Computed values

r2SCAN predicts that rhombohedral CdAl4Sb4Se in R3m has an a of 4.367 angstrom, a length of lattice vector c of 53.37 angstrom, a D_calc of 4.443 g/cm³ and an avg. NN distance rNN of 2.625 angstrom.

r2SCAN predicts that tetragonal titanium germanide (TiGe) in P4/mmm has a theoretical band gap of 0.00 eV.

optPBE-vdW predicts that tetragonal Ir-Ag compound Ir8Ag in I4/mmm has a DOS near EF (about ±0.2 eV) of 1.246 states/eV per atom.

r2SCAN gives trigonal Co-Pd-Ni compound Co3Pd2Ni3 in P3m1 (remark: doubtful: it includes the strain energy of another functional's geometry) a formation enthalpy of 0.08 eV/atom.

r2SCAN predicts that hexagonal sodium niobium oxide (NaNbO2) in P-6m2 has a theoretical band gap of 1.62 eV.

r2SCAN+rVV10 predicts that orthorhombic Sn2STe in Amm2 has a formation enthalpy of -0.33 eV/atom.

PBEsol+DMFT predicts that monoclinic Pd-Co-Pt-Ni compound PdCo2Pt5Ni2 in P2/m (+2% uniaxial strain along [100]) has a theoretical band gap of 0.00 eV.

LDA predicts that orthorhombic Sc-Hf-Ta-Pt compound Sc3Hf2TaPt6 in Cmmm has a DOS near EF (about ±0.4 eV) of 0.825 states/eV per atom.

LDA predicts that tetragonal Ta-Co-Al compound Ta2Co2Al in P4/mbm (+1.5% biaxial strain in the (001) plane) (remark: doubtful: the k-mesh, or the interpolation on it, may be too coarse) has a DOS near EF (about ±0.2 eV) of 0.628 states/eV per atom.

r2SCAN predicts that calcium carbide-III in C2/m (remark: doubtful: it includes the strain energy of another functional's geometry) has a formation enthalpy of -0.21 eV/atom. When CaC2 (C11, I4/mmm) is measured, the formation enthalpy is -59.8 kJ/mol (298 K).

r2SCAN predicts that cubic Sr2FeNbO6 (strontium iron niobate) in Fm-3m has a total magnetic moment per atom of 0.50 Bohr magnetons per atom.

LDA predicts that delafossite copper indium oxide in R-3m (-1.5% uniaxial strain along [1-100], other dimensions held) has a lowest zone-center optical phonon frequency (negative if imaginary) of 117.9 cm⁻¹.

HSE06 predicts that tetragonal Hf-Mn-Ag compound Hf3Mn2Ag in P4/mmm has an elastic stiffness coefficient c33 of 191.0 GPa, an elastic stiffness coefficient c44 of 69.63 GPa, a Hill-averaged Poisson ratio of 0.273, a longitudinal wave speed cL in a polycrystal of 4.425 km s⁻¹, a polycrystalline transverse sound velocity of 2.473 km s⁻¹ and a Debye temperature from elastic constants of 317.5 K.

PBEsol+DMFT predicts that MoIr3Co2 in P-6m2 (on the lattice of MoCu3Co2) has a long-time d-shell moment in the paramagnet (maximum over sites) of 0.585 μ_B, a largest instantaneous d-shell moment m_inst of 1.721 μ_B and a quasiparticle mass renormalisation of 1.605.

HSE06 gives orthorhombic Fe-Cu compound Fe3Cu in Cmcm (remark: doubtful: it includes the strain energy of another functional's geometry) a formation enthalpy of 0.17 eV/atom.

MS-PBEl gives hexagonal WSe2 (tungsten diselenide) in P-6m2 a harmonic mean of the directional hole effective masses of 0.991 m_0. Experiment gives WSe2 (single layer, P63/mmc) a hole mass of 0.54 m_e (monolayer, film, ARPES).

PET-OMat-S (machine-learned potential) predicts that tetragonal Ta-Nb compound Ta2Nb3 in I4/mmm has a volume per atom of 18.3 Å³ per atom.

LDA predicts that tetragonal barium silver thallium selenide (BaAg2TlSe4) in I-42m has a formation enthalpy of -0.59 eV/atom.

r2SCAN gives rhombohedral Pb4SnSe3Te2 in R3m (+1.5% biaxial strain in the (11-20) plane, other dimensions held) (remark: doubtful: the cells may differ in a second way, such as a distortion that only some of them made, so their differences needn't come from the stated change) a theoretical min. direct gap of 0.749 eV.

r2SCAN predicts that cubic magnesium zirconium arsenide (MgZr3As) in Pm-3m has a formation enthalpy of -0.13 eV/atom.

AM05 predicts that rhombohedral Nb5C4N in R-3m (at 10 GPa) has a DOS near EF (about ±0.2 eV) of 0.372 states/eV per atom.

HSE06+D3 predicts that rhombohedral zinc indium sulfide (Zn2In2S5) in R3m (-1.5% biaxial strain in the (11-20) plane) has a volume per atom of 21.5 Å³ per atom. When unstrained Zn2In2S5 (R3m) is measured, the volume is 22.00 Å³/atom (diffraction).

HSE06 gives hexagonal sodium silver gold telluride (Na2AgAuTe2) in P-6m2 an elastic stiffness coefficient c33 of 23.84 GPa, an elastic stiffness coefficient c44 of 5.95 GPa, a Hill-averaged Poisson ratio of 0.338, a longitudinal wave speed cL in a polycrystal of 2.721 km s⁻¹, a polycrystalline transverse sound velocity of 1.347 km s⁻¹ and a Debye temperature from elastic constants of 150.1 K.

r2SCAN gives tetragonal tantalum nitride (Ta4N5) in I4/m (-1.5% uniaxial strain along [100]) a volume per atom of 11.1 Å³ per atom.